Simulation summary

DFT-PBEsol gives YScInN3 in P3m1 (remark: without LO-TO splitting) a highest-frequency Γ mode without LO–TO splitting of 587 cm^-1.
DFT-r2SCAN gives α-titanium (-3.6% biaxial strain in the (0001) plane, other dimensions held) (remark: without LO-TO splitting) a highest-frequency Γ mode without LO–TO splitting of 206 cm^-1.
MACE-MPA-0 (machine-learned potential) gives BaB2H2 in P-3m1 (remark: without LO-TO splitting) a highest-frequency Γ mode without LO–TO splitting of 2446 cm^-1.
Experiment gives MoP (P-6m2) at ambient pressure a highest zone-centre phonon of 409 cm⁻¹ (single crystal, Raman at room temperature). PET-OMAD-S (machine-learned potential) predicts that hexagonal molybdenum monophosphide (at 4 GPa) (remark: without LO-TO splitting) has a highest-frequency Γ mode without LO–TO splitting of 411 cm^-1.
DFT-PBEsol predicts that Cd2HgSeTe2 in I-4m2 (remark: without LO-TO splitting) has a highest-frequency Γ mode without LO–TO splitting of 167 cm^-1.
DFT-PBEsol gives CaMg2Bi2 in P-3m1, trigonal (remark: without LO-TO splitting) a highest-frequency Γ mode without LO–TO splitting of 234 cm^-1.
DFT-PBEsol predicts that TiW3Al2C2 in P3m1, trigonal (remark: without LO-TO splitting) has a highest-frequency Γ mode without LO–TO splitting of 709 cm^-1.
Experiment gives Mg2Sn (Fm-3m) a highest zone-centre phonon of 221 cm⁻¹ (antifluorite, ceramic, 300 K, Raman spectroscopy). revPBE gives cubic dimagnesium stannide (remark: without LO-TO splitting) a highest-frequency Γ mode without LO–TO splitting of 237 cm^-1.
rSCAN gives ordered AlAs0.5Sb0.5 in P-4m2, tetragonal (-2% biaxial strain in the (001) plane) (remark: without LO-TO splitting) a highest-frequency Γ mode without LO–TO splitting of 377 cm^-1.
DFT-PBEsol predicts that fluorite-type SrCl2 in Fm-3m (remark: without LO-TO splitting) has a highest-frequency Γ mode without LO–TO splitting of 180 cm^-1.
As measured, RbI (Fm-3m) has a highest zone-centre phonon of 76 cm⁻¹ (film, far-infrared transmission). PBE+D3(BJ) predicts that rocksalt rubidium iodide (remark: without LO-TO splitting) has a highest-frequency Γ mode without LO–TO splitting of 78 cm^-1.
DFT-PBEsol gives ordered InP0.75As0.25 in P-43m, cubic (remark: without LO-TO splitting) a highest-frequency Γ mode without LO–TO splitting of 310 cm^-1.